{"formula": "SnHg2F6", "sg": "I4/mmm, #139", "xc": "HSE06", "theoretical Eg [eV]": 1.14}
{"formula": "ZnLa2O2I4", "sg": "P-4m2, #115", "xc": "HSE06", "theoretical Eg [eV]": 4.02}
{"formula": "TaSbO4", "sg": "Cc, #9", "experiment": "TaSbO4 (Pna21): band gap 3.7 eV (powder, diffuse reflectance)", "xc": "HSE06", "theoretical Eg [eV]": 3.78}
{"formula": "Ra2IBrF2", "sg": "P4/nmm", "xc": "HSE06", "theoretical Eg [eV]": 5.05}